Relaxed structures from a DFT study of Na on Ga's site in Ga2O3 (C2/m); octahedral Ga site, neutral

They can include metastable forms, forms that only their symmetry keeps from distorting, and reference structures, such as a clean host or a free molecule. Many lattices were held, and may come from another functional.

A supercell with the defect (35 Ga, 1 Na and 54 O atoms), relaxed in r2SCAN:
90
Lattice="0 9.1397 0 7.5287 4.5699 -5.651 -10.8849 0 -5.6579" pbc="T T T"
O -3.556 5.979 -9.951
O -1.136 12.829 -10.036
O -3.629 9.072 -9.918
O -3.715 12.11 -9.899
Ga -2.636 10.615 -9.66
Ga -2.595 7.544 -9.635
Ga -2.761 4.44 -9.365
O 0.204 9.18 -9.152
O -0.128 12.106 -9.181
O -5.886 4.548 -9.118
O -0.015 6.295 -9.05
O -5.892 7.568 -9.121
O -5.967 10.619 -9.11
O -2.221 10.655 -7.859
O -2.255 7.611 -7.835
O -2.187 4.551 -7.669
Ga 0.626 6.171 -7.378
Ga 0.659 9.18 -7.369
Ga -5.458 4.544 -7.328
Ga -5.429 7.574 -7.338
Ga -5.457 10.658 -7.342
Ga 0.583 12.279 -7.338
O 1.642 4.616 -7.142
O 1.614 10.76 -7.134
O -4.448 3.031 -7.038
O -4.44 6.052 -7.029
O 1.668 7.667 -7.01
O -4.497 9.126 -6.998
Ga -8.623 1.665 -6.88
Ga 3.593 4.581 -6.762
Ga -8.629 7.445 -6.779
Ga -8.723 4.535 -6.746
Ga 3.575 7.624 -6.673
Ga -2.569 9.136 -6.701
Ga 3.566 10.673 -6.698
Ga -2.573 3.006 -6.604
Ga -2.545 6.11 -6.619
O -6.861 1.692 -6.16
O -6.8 4.525 -6.055
O -6.825 7.419 -6.137
O -0.665 3.043 -5.982
O 5.502 4.559 -6.02
O -0.64 6.103 -5.977
O 5.501 7.592 -5.99
O -0.651 9.144 -6.023
O 5.483 10.638 -5.993
O -8.896 3.027 -5.392
O -8.891 5.95 -5.386
O 3.429 6.063 -5.324
O -2.678 7.599 -5.289
O 3.425 9.134 -5.275
O -2.684 10.667 -5.289
O 3.412 12.19 -5.341
O -2.734 4.572 -5.194
Ga -6.95 6.033 -4.754
Na -6.813 9.226 -4.735
Ga -6.982 3.015 -4.63
Ga -0.861 4.578 -4.567
Ga 5.351 6.052 -4.63
Ga -0.793 7.614 -4.616
Ga 5.353 9.11 -4.605
Ga -0.803 10.636 -4.609
Ga 5.289 12.149 -4.614
O 1.052 4.565 -4.379
O -5.057 3.031 -4.268
O -5.079 6.132 -4.255
O 1.114 10.622 -4.289
O 1.109 7.617 -4.242
O -4.85 9.139 -4.178
Ga 2.035 3.055 -4.101
Ga 2.065 6.06 -4.067
Ga -4.002 1.54 -3.952
Ga -3.986 7.609 -3.958
Ga -4.119 4.579 -3.949
Ga 2.118 9.118 -3.941
O -1.149 3.013 -3.438
O -1.154 6.117 -3.416
O -1.137 9.125 -3.43
O 2.536 3.121 -2.35
O 2.532 6.003 -2.304
O -3.524 1.573 -2.177
O -3.615 4.584 -2.18
O -3.516 7.589 -2.179
O 2.509 9.11 -2.102
Ga -0.713 3.014 -1.66
Ga -0.665 9.12 -1.651
Ga -0.707 6.098 -1.64
O 0.34 1.507 -1.368
O 0.257 4.551 -1.418
O 0.339 7.606 -1.295

A supercell with the defect (63 Ga, 1 Na and 96 O atoms), relaxed in r2SCAN:
160
Lattice="0 -12.1863 0 10.8849 0 5.6579 -2.7817 -6.0931 11.3065" pbc="T T T"
O 2.216 -0.939 1.31
O -0.19 -10.749 1.358
O -0.272 -7.66 1.385
O -0.296 -4.572 1.383
Ga 0.731 -3.044 1.633
Ga 0.769 -9.184 1.677
Ga 0.686 -6.109 1.661
Ga 0.606 -12.285 1.941
O 3.275 -1.607 2.142
O 3.567 -7.581 2.197
O 3.578 -4.557 2.165
O 3.352 -10.454 2.254
O 1.159 -6.086 3.443
O 1.146 -3.025 3.437
O 1.107 -9.132 3.476
O 1.168 -12.182 3.637
Ga 3.987 -10.585 3.931
Ga 4.026 -4.532 3.947
Ga 4.046 -7.592 3.969
Ga 3.953 -1.44 3.993
O 4.992 -12.139 4.189
O 4.979 -2.958 4.168
O 5.046 -9.106 4.301
O 5.027 -6.054 4.272
Ga 6.939 -12.166 4.574
Ga 6.951 -9.126 4.628
Ga 0.806 -7.601 4.605
Ga 6.938 -6.081 4.609
Ga 0.812 -4.561 4.58
Ga 6.924 -3.029 4.606
Ga 0.779 -13.73 4.691
Ga 0.806 -10.631 4.687
O 2.686 -13.708 5.332
O 8.864 -12.184 5.298
O 2.712 -10.641 5.331
O 8.874 -9.154 5.319
O 2.704 -7.606 5.286
O 8.83 -6.092 5.307
O 2.702 -4.556 5.277
O 8.839 -3.05 5.306
O 6.793 -10.675 6.011
O 0.644 -9.131 6.018
O 6.802 -7.618 6.022
O 0.647 -6.087 6.025
O 6.77 -4.554 5.995
O 0.642 -3.048 6
O 6.762 -1.509 5.999
O 0.639 -12.187 6.093
Ga 2.536 -12.176 6.732
Ga 8.711 -10.685 6.686
Ga 2.559 -9.135 6.702
Ga 8.703 -7.629 6.708
Ga 2.553 -6.095 6.678
Ga 8.682 -4.57 6.695
Ga 2.55 -3.054 6.713
Ga 8.642 -1.533 6.694
O 4.457 -12.186 7.016
O 4.465 -9.134 7.049
O 4.459 -6.097 7.03
O 4.465 -3.057 7.001
O -1.675 -7.608 7.073
O -1.672 -4.59 7.066
O 10.528 -1.559 7.055
Ga -0.744 -15.203 7.234
Ga 5.439 -13.711 7.328
Ga -0.73 -12.188 7.337
Ga 5.457 -10.665 7.317
Ga -0.728 -9.169 7.266
Ga 5.463 -7.614 7.329
Ga 5.456 -4.576 7.328
Ga -0.659 -6.102 7.363
O 2.185 -7.61 7.85
O 2.184 -4.581 7.848
O 2.217 -13.721 7.873
O 8.343 -12.184 7.864
O 2.204 -10.651 7.873
O 8.365 -9.169 7.857
O 8.336 -6.099 7.861
O 8.274 -3.06 7.857
O -0.236 -15.107 8.982
O -0.241 -9.252 9.019
O 5.938 -13.715 9.096
O -0.235 -12.204 9.092
O 5.934 -10.668 9.096
O 5.938 -7.607 9.104
O 5.925 -4.586 9.101
O -0.265 -6.109 9.208
Ga 2.689 -10.673 9.635
Ga 8.808 -9.144 9.639
Ga 2.675 -7.641 9.624
Ga 8.786 -6.086 9.644
Ga 2.67 -4.562 9.629
Ga 8.78 -3.043 9.619
Ga 2.657 -13.725 9.657
Ga 8.76 -12.182 9.659
O -2.428 -16.758 9.95
O 3.682 -15.235 9.913
O 9.772 -13.704 9.925
O 3.67 -12.203 9.922
O 9.786 -10.676 9.938
O 3.684 -9.152 9.931
O 3.637 -6.1 9.943
O 9.779 -4.56 9.944
O -2.434 -7.628 10.006
O 9.774 -7.607 9.96
Ga -0.507 -16.581 10.08
Ga -0.612 -10.731 10.242
Ga -0.516 -7.794 10.175
Ga 5.581 -15.241 10.262
Ga -0.599 -13.682 10.271
Ga 5.562 -12.191 10.255
Ga 5.589 -9.14 10.257
Ga 5.556 -6.096 10.283
O 1.257 -16.562 10.803
O 1.283 -7.814 10.828
O 1.315 -13.689 10.948
O 1.337 -10.729 10.917
O 7.47 -15.232 10.954
O 7.425 -12.183 10.953
O 7.476 -9.146 10.955
O 7.466 -6.091 10.968
O -0.775 -15.207 11.586
O -0.765 -9.299 11.581
O 5.388 -13.719 11.665
O -0.761 -12.208 11.657
O 5.385 -10.647 11.67
O 5.439 -7.642 11.655
O 5.437 -4.549 11.656
Ga 1.174 -9.208 12.213
Na 1.274 -5.998 12.229
Ga 1.144 -15.238 12.349
Ga 1.157 -12.197 12.337
Ga 7.251 -13.713 12.355
Ga 7.255 -10.66 12.363
Ga 7.303 -7.613 12.356
Ga 7.299 -4.581 12.358
O 9.153 -13.686 12.636
O 3.071 -15.24 12.693
O 3.07 -12.18 12.685
O 9.159 -10.682 12.656
O 3.044 -9.102 12.699
O 3.258 -6.085 12.756
Ga 4.122 -16.738 13.002
Ga 4.051 -13.709 12.984
Ga 4.038 -10.642 12.974
Ga 4.127 -7.612 12.996
O 6.949 -15.249 13.525
O 6.884 -12.188 13.507
O 6.947 -9.123 13.532
O 6.964 -6.1 13.545
O 4.576 -16.714 14.79
O 4.532 -13.695 14.764
O 4.5 -10.64 14.755
O 4.569 -7.626 14.787
Ga 7.412 -15.246 15.304
Ga 7.353 -12.196 15.28
Ga 7.401 -9.137 15.315
Ga 7.448 -6.102 15.322
O 8.374 -13.7 15.563
O 8.361 -10.686 15.558

A supercell with the defect (35 Ga, 1 Na and 54 O atoms), relaxed in HSE06:
90
Lattice="0 9.1259 0 7.529 4.563 -5.6313 -10.8985 0 -5.6559" pbc="T T T"
O -1.119 12.819 -9.975
O -3.548 5.968 -9.931
O -3.632 9.065 -9.906
O -3.712 12.101 -9.889
Ga -2.608 7.538 -9.621
Ga -2.648 10.605 -9.647
Ga -2.763 4.433 -9.342
O -0.141 12.097 -9.15
O -5.87 4.548 -9.1
O -5.873 7.561 -9.106
O 0.221 9.183 -9.13
O -5.948 10.611 -9.095
O 0.005 6.31 -9.021
O -2.278 7.607 -7.825
O -2.247 10.645 -7.848
O -2.222 4.554 -7.645
Ga 0.633 6.176 -7.355
Ga 0.665 9.18 -7.351
Ga -5.455 4.546 -7.312
Ga -5.43 7.57 -7.325
Ga -5.457 10.651 -7.328
Ga 0.587 12.27 -7.312
O 1.636 4.62 -7.126
O 1.611 10.756 -7.11
O -4.457 3.034 -7.021
O -4.451 6.053 -7.006
O 1.667 7.67 -6.987
O -4.508 9.12 -6.982
Ga -8.629 1.679 -6.885
Ga -8.635 7.44 -6.794
Ga -8.734 4.54 -6.739
Ga 3.595 4.589 -6.747
Ga 3.575 7.627 -6.657
Ga -2.573 9.13 -6.695
Ga 3.57 10.672 -6.682
Ga -2.58 3.008 -6.59
Ga -2.552 6.112 -6.605
O -6.872 1.706 -6.169
O -6.807 4.533 -6.057
O -6.841 7.414 -6.145
O -0.671 3.049 -5.977
O 5.51 4.565 -6.01
O -0.644 6.107 -5.971
O 5.507 7.589 -5.98
O -0.655 9.142 -6.019
O 5.49 10.635 -5.983
O -8.9 3.033 -5.382
O -8.898 5.955 -5.381
O 3.433 6.062 -5.303
O -2.677 7.596 -5.272
O 3.433 9.128 -5.25
O -2.683 10.665 -5.272
O 3.42 12.181 -5.318
O -2.733 4.578 -5.169
Ga -6.954 6.037 -4.753
Na -6.807 9.23 -4.735
Ga -6.985 3.025 -4.623
Ga -0.862 4.581 -4.553
Ga 5.363 6.048 -4.614
Ga -0.791 7.611 -4.604
Ga 5.363 9.103 -4.588
Ga -0.801 10.63 -4.597
Ga 5.303 12.139 -4.597
O 1.054 4.566 -4.377
O -5.055 3.044 -4.267
O -5.081 6.14 -4.251
O 1.119 10.618 -4.285
O 1.115 7.614 -4.239
O -4.841 9.142 -4.177
Ga 2.034 3.061 -4.097
Ga 2.06 6.058 -4.066
Ga -3.994 7.614 -3.956
Ga -4.009 1.555 -3.95
Ga -4.128 4.59 -3.946
Ga 2.111 9.114 -3.941
O -1.128 3.017 -3.427
O -1.133 6.117 -3.405
O -1.114 9.121 -3.42
O 2.522 3.13 -2.349
O 2.52 6.001 -2.308
O -3.543 1.585 -2.178
O -3.635 4.594 -2.179
O -3.535 7.594 -2.181
O 2.499 9.11 -2.106
Ga -0.7 3.021 -1.653
Ga -0.694 6.099 -1.634
Ga -0.649 9.119 -1.644
O 0.347 1.517 -1.362
O 0.26 4.555 -1.41
O 0.346 7.604 -1.296

A supercell with the defect (35 Ga, 1 Na and 54 O atoms), relaxed in PBEsol:
90
Lattice="0 9.148 0 7.5225 4.574 -5.6366 -10.8866 0 -5.6577" pbc="T T T"
O -1.147 12.808 -9.994
O -3.55 5.995 -9.94
O -3.624 9.097 -9.904
O -3.716 12.139 -9.892
Ga -2.635 10.646 -9.652
Ga -2.596 7.564 -9.622
Ga -2.764 4.457 -9.341
O -0.124 12.116 -9.157
O -5.891 4.567 -9.109
O -5.894 7.588 -9.113
O 0.199 9.198 -9.139
O -5.972 10.642 -9.103
O -0.035 6.316 -9.035
O -2.215 10.679 -7.851
O -2.252 7.63 -7.824
O -2.175 4.57 -7.651
Ga 0.624 6.192 -7.37
Ga 0.662 9.203 -7.359
Ga -5.451 4.56 -7.323
Ga -5.424 7.592 -7.333
Ga -5.452 10.681 -7.338
Ga 0.586 12.304 -7.318
O 1.64 4.637 -7.134
O 1.615 10.783 -7.125
O -4.445 3.046 -7.036
O -4.438 6.069 -7.023
O 1.666 7.687 -6.999
O -4.5 9.147 -6.987
Ga -8.618 1.677 -6.887
Ga 3.594 4.599 -6.755
Ga -8.622 7.457 -6.787
Ga -8.72 4.547 -6.749
Ga 3.574 7.642 -6.664
Ga -2.568 9.158 -6.7
Ga 3.568 10.695 -6.688
Ga -2.571 3.02 -6.596
Ga -2.544 6.129 -6.609
O -6.859 1.707 -6.16
O -6.793 4.537 -6.052
O -6.823 7.437 -6.134
O -0.664 3.056 -5.966
O 5.504 4.575 -6.008
O -0.638 6.121 -5.965
O 5.504 7.61 -5.976
O -0.649 9.164 -6.014
O 5.486 10.66 -5.979
O -8.892 3.039 -5.393
O -8.886 5.961 -5.393
O 3.43 6.081 -5.316
O -2.677 7.62 -5.283
O 3.428 9.153 -5.265
O -2.683 10.687 -5.283
O 3.412 12.215 -5.333
O -2.734 4.587 -5.185
Ga -6.942 6.046 -4.752
Na -6.823 9.247 -4.734
Ga -6.979 3.028 -4.624
Ga -0.862 4.593 -4.553
Ga 5.356 6.07 -4.617
Ga -0.79 7.632 -4.606
Ga 5.361 9.132 -4.591
Ga -0.801 10.655 -4.597
Ga 5.289 12.174 -4.601
O 1.053 4.579 -4.376
O -5.053 3.042 -4.265
O -5.072 6.149 -4.252
O 1.118 10.641 -4.282
O 1.113 7.633 -4.232
O -4.853 9.159 -4.171
Ga 2.032 3.068 -4.097
Ga 2.064 6.074 -4.064
Ga -3.987 7.631 -3.954
Ga -4.002 1.55 -3.949
Ga -4.121 4.593 -3.944
Ga 2.119 9.135 -3.936
O -1.153 3.024 -3.431
O -1.158 6.134 -3.41
O -1.138 9.143 -3.424
O 2.55 3.134 -2.35
O 2.547 6.014 -2.307
O -3.509 1.587 -2.178
O -3.604 4.6 -2.179
O -3.502 7.609 -2.18
O 2.521 9.128 -2.1
Ga -0.704 3.026 -1.657
Ga -0.697 6.113 -1.639
Ga -0.653 9.138 -1.648
O 0.347 1.518 -1.367
O 0.262 4.565 -1.421
O 0.347 7.621 -1.294
